Simulation summary

With PBE+D3, we obtain for trigonal Se (at 4 GPa) a mean atomic volume of 23.3 Å³/atom. When Se (P3121) at ambient pressure is measured, the volume is 26.10 Å³/atom (diffraction).
Calculations on ordered In0.5Ga0.5S in R3m, no. 160 with HSE06@PBE yield a calculated E_gap of 1.71 eV.
With r2SCAN, we obtain for Ba2PdO3 in Immm a mean atomic volume of 17.5 Å³/atom. Measurements on it find a volume of 17.39 Å³/atom (diffraction).
With PBE, we obtain for SnGe2Te3 in P-3m1, no. 164 ((0001) plane strained biaxially by +2%) a strain energy of 5.636 meV per atom and a mean in-plane stress σ_∥ (positive = tensile) of 1.529 GPa.
With PBE0@PBE, we obtain for a sheet of W2MoS3Se3 (+2% biaxial strain in its plane) (remark: doubtful) a conduction band minimum below the vacuum level of 3.38 eV.
With PBEsol, we obtain for ordered W0.5Mo0.5N in P-3m1, no. 164 ((0001) in-plane biaxial strain of +1%, no out-of-plane cell relaxation) a D(E) averaged from about 0.2 eV below to about 0.2 eV above E_F of 0.438 states/eV per atom, a ⟨v_F⟩ of 7.324 10⁵ m/s, a strain energy of 5.114 meV per atom and a mean in-plane stress σ_∥ (positive = tensile) of 8.252 GPa.
With PBE, we obtain for Si4GeC3 in Cm, no. 8 (uniaxial strain ε = -0.75% along [010]) a cell length a of 12.40 Å, a lattice parameter b of 3.194 Å, a cell length c of 5.815 Å, a density of 3.592 g/cm3, a mean NN distance of 1.964 Å and a shortest Si nearest-neighbour distance of 1.902 Å.
With PBE, we obtain for ScNiSb in F-43m, no. 216 (with the lattice vectors of ScPtSb) a net magnetic moment μ of 0.00 μB per atom.
With MACE-MPA-0 (machine-learned potential), we obtain for SnSi3 in P-4m2 (on the lattice of GeSi3) a lowest optical phonon frequency at Γ (imaginary shown as negative) of 62.93 cm^-1.
With PBE+SOC, we obtain for a 2D form of NiTa2S4 (with the lattice vectors of LiTa2S4) a WF of 5.60 eV.
With HSE06, we obtain for Sc4C3 in R-3m, no. 166 (remark: doubtful: the step to a band edge, which was taken from another method's bands, may not hold here) a calculated E_g (direct) of 0.865 eV.
With PBE, we obtain for marcasite-type RuTe2 in Pnnm (+2.4% uniaxial strain along [100]) a cell length a of 5.494 Å, a lattice parameter b of 6.463 Å, a cell length c of 4.043 Å, a density of 8.242 g/cm3, a mean NN distance of 2.666 Å and a shortest Te nearest-neighbour distance of 2.666 Å. Measurements on RuTe2 (Pnnm) find a = 5.292, b = 6.404, c = 4.012 Å (diffraction, on the paper's own axes). Measurements on unstrained RuTe2 (pyrite, Pa-3) find a density of 9.066 g/cm³.
With PET-OMat-S (machine-learned potential), we obtain for CdCoSe2 in R3m, no. 160 a compression modulus of 50 GPa.
With PBEsol, we obtain for a 2D form of Tl3Ga3S2Se4 a mean NN distance of 2.461 Å, a distance between the outermost atomic planes of 5.256 Å, a cell length a of 3.826 Å, a lattice parameter b of 20.09 Å and a ⟨d⟩ from the Tl site to its 4 NNs of 2.677 Å.
With PBE, we obtain for Al3P2As in P3m1 a lowest optical phonon frequency at Γ (imaginary shown as negative) of 53.80 cm^-1 and an average ε_∞ of 8.587.
With r2SCAN, we obtain for ordered Ge0.25Si0.75 in R-3m, no. 166 a mean atomic volume of 20.7 Å³/atom.
Calculations on GaAl2P3 in P3m1, no. 156 ((11-20) plane strained biaxially by -1.5%) with r2SCAN yield a calculated E_gap of 1.65 eV.
Calculations on zinc blende InAs ((001) plane strained biaxially by -2%) with SevenNet-l3i5+D3(BJ) (machine-learned potential) (remark: without LO-TO splitting) yield a highest-frequency Γ mode without LO–TO splitting of 206 cm^-1. When unstrained InAs (F-43m) is measured, the highest zone-centre phonon is 217 cm⁻¹ (at room temperature, by Raman scattering).
With r2SCAN, we obtain for Pb2SeTe in P4/mmm an electron effective mass of 0.15 mₑ.
With PBE, we obtain for Tl2ZnHgBr6 in P4/mmm, no. 123 (at 4.5 GPa) a D(E) averaged from about 0.2 eV below to about 0.2 eV above E_F of 0.043 states/eV per atom.
Calculations on alpha-quartz GeO2 in P3221, no. 154 with HSEsol yield a calculated E_gap of 5.01 eV. Experimentally, GeO2 (P3221) has a band gap of 6.6 eV (hexagonal, quartz type).
With GFN1-xTB (tight binding), we obtain for ordered W0.5Mo0.5S2 in P-6m2, no. 187 (remark: doubtful: it relaxed to a cell whose proportions differ from the given one's by over 8%) a lowest optical phonon frequency at Γ (imaginary shown as negative) of 22.72 cm^-1.
Calculations on Pt6Au5Zn in P-6m2, no. 187 with PBEsol yield a mean atomic volume of 15.7 Å³/atom.
With TPSS, we obtain for cubic perovskite YAlO3 an electron effective mass of 0.45 mₑ.